| Formula | Symmetry | System | Method | Remark | Result | experimental value |
|---|---|---|---|---|---|---|
| Hf4BN2 | Cmcm, orthorhombic | - | r2SCAN | - | lattice constant a 3.274 Å; lattice constant b 10.56 Å; lattice constant c 11.01 Å | - |
| Zr6CoIn2 | P-62m, hexagonal | Mg incorporated on the In sublattice (MgIn), x_Mg = 16.7% | r2SCAN | - | lattice constant a 8.121 Å; lattice constant c 3.386 Å; mean distance from the doped site to its 11 nearest neighbours 3.129 Å; change in volume per atom -0.119 % | - |
| Cs2AgCuBr6 | I4/mmm, tetragonal | Ba incorporated on the Cs sublattice (BaCs), x_Ba = 12.5% | r2SCAN | - | lattice constant a 7.505 Å; lattice constant c 11.22 Å; mean distance from the doped site to its 12 nearest neighbours 3.680 Å; change in volume per atom -1.640 % | - |
| AlN | R3m, rhombohedral | - | HSE06 | - | lattice constant a 3.095 Å; lattice constant c 37.61 Å | - |
| Pd5Ag7Sn3Sb | Pm | - | r2SCAN | - | lattice constant a 5.901 Å; lattice constant b 4.706 Å; lattice constant c 10.14 Å | - |
| InSn2Sb3 | I4/mmm, tetragonal | S incorporated on the Sb sublattice (SSb) (next to 1 In and 5 Sn), 1 in every 15 substituted | r2SCAN | - | lattice constant a 4.315 Å; lattice constant c 18.28 Å; mean distance from the doped site to its 6 nearest neighbours 2.967 Å; change in volume per atom -1.117 % | - |
| Pb3Sn2S2Se3 | R3m, rhombohedral | Bi incorporated on the S sublattice (BiS) (next to 6 Pb), 1 in every 8 substituted | r2SCAN | - | lattice constant a 4.271 Å; lattice constant c 52.65 Å; mean distance from the doped site to its 6 nearest neighbours 3.109 Å; change in volume per atom 0.643 % | - |
| MoIrO6 | P4/mnc, tetragonal | Os incorporated on the Ir sublattice (OsIr), 1 in every 4 substituted | PBEsol | - | lattice constant a 5.311 Å; lattice constant c 7.510 Å; mean distance from the doped site to its 6 nearest neighbours 1.838 Å; change in volume per atom 0.075 % | - |
| CaTi2O4-type MgAl2O4 | - | P incorporated on the O sublattice (PO) (next to 2 Al and 2 Mg), 1 in every 40 substituted | HSE06 | - | lattice constant a 2.774 Å; lattice constant b 9.233 Å; lattice constant c 9.554 Å; mean distance from the doped site to its 4 nearest neighbours 2.249 Å; change in volume per atom 2.994 % | - |
| Cu3As2O8 | P-1, triclinic | Mo incorporated on the As sublattice (MoAs), 1 in every 4 substituted | r2SCAN | not the ground state | lattice constant a 5.124 Å; lattice constant b 5.470 Å; lattice constant c 6.461 Å; mean distance from the doped site to its 4 nearest neighbours 1.782 Å; change in volume per atom 2.945 % | - |
| NaCl-type GaN | - | - | r2SCAN | - | lattice constant a 4.225 Å; density 7.375 g/cm³; mean distance to the nearest neighbour 2.112 Å; mean distance from N to its 6 nearest neighbours 2.112 Å | GaN (P63mc): density = 6.15 g/cm³ (298 K) |
| BaFe2B2O7 | R32, rhombohedral | N incorporated on the O sublattice (NO) (2-fold site), 1 in every 28 substituted | r2SCAN | not the ground state | lattice constant a 5.154 Å; lattice constant c 25.38 Å; mean distance from the doped site to its 2 nearest neighbours 1.756 Å; change in volume per atom -0.560 % | - |
| wurtzite InP | P63mc | - | r2SCAN | - | lattice constant a 4.168 Å; lattice constant c 6.842 Å; density 4.704 g/cm³; mean distance to the nearest neighbour 2.555 Å; mean distance from P to its 4 nearest neighbours 2.557 Å | InP (F-43m): density = 4.79 g/cm³ (300 K); InP (P63mc): a = 4.142, c = 6.801 Å (nanostructure, X-ray diffraction) |
| wolframite-type ScTaO4 | P2/c | In substituting for Ta, 1 in 8 | HSE06 | - | lattice constant a 4.802 Å; lattice constant b 5.725 Å; lattice constant c 5.150 Å; mean distance from the doped site to its 6 nearest neighbours 2.132 Å; change in volume per atom 1.554 % | - |
| Pb7S3Se3Te | Cm, monoclinic | - | r2SCAN | - | lattice constant a 7.519 Å; lattice constant b 4.343 Å; lattice constant c 24.94 Å | - |
| Ba2CuO3 | Immm, orthorhombic | Ta incorporated on the Cu sublattice (TaCu), 1 in every 5 substituted | r2SCAN | - | lattice constant a 3.820 Å; lattice constant b 4.235 Å; lattice constant c 13.06 Å; mean distance from the doped site to its 4 nearest neighbours 1.949 Å; change in volume per atom 3.484 % | - |
| VHf2NbC4 | C2/m, monoclinic | - | PBEsol | - | lattice constant a 10.45 Å; lattice constant b 3.149 Å; lattice constant c 5.444 Å; density 10.33 g/cm³; mean distance to the nearest neighbour 2.188 Å; β of the conventional cell 99.89 ° | - |
| TiF | - | two-dimensional structure | r2SCAN | - | lattice constant a 2.952 Å; height between the outermost atoms 4.587 Å | - |
| CuSn2GaO4 | C2/m, monoclinic | - | r2SCAN | - | lattice constant a 11.81 Å; lattice constant b 3.234 Å; lattice constant c 6.100 Å | - |
| HgTl2SnI4 | C2/m, monoclinic | - | r2SCAN | - | lattice constant a 14.56 Å; lattice constant b 4.711 Å; lattice constant c 10.05 Å; β of the conventional cell 112.3 ° | - |
| MgGdAg | P-62m | - | PBEsol | not the ground state | lattice constant a 7.639 Å; lattice constant c 4.138 Å; density 6.895 g/cm³; mean distance to the nearest neighbour 2.925 Å; shortest distance between two atoms 2.791 Å | a = 7.68, c = 4.199 Å |
| La2HfRh4Ge3 | P-4m2, tetragonal | - | r2SCAN | - | lattice constant a 4.208 Å; lattice constant c 10.85 Å | - |
| Sr2PdSn3 | Fmmm, orthorhombic | - | r2SCAN | - | lattice constant a 9.407 Å; lattice constant b 9.413 Å; lattice constant c 16.29 Å | - |
| LiBa2RuO6 | Fm-3m, cubic | Ni incorporated on the Li sublattice (NiLi), 1 in every 4 substituted | r2SCAN | - | lattice constant a 8.045 Å; mean distance from the doped site to its 6 nearest neighbours 2.073 Å; change in volume per atom -0.603 % | - |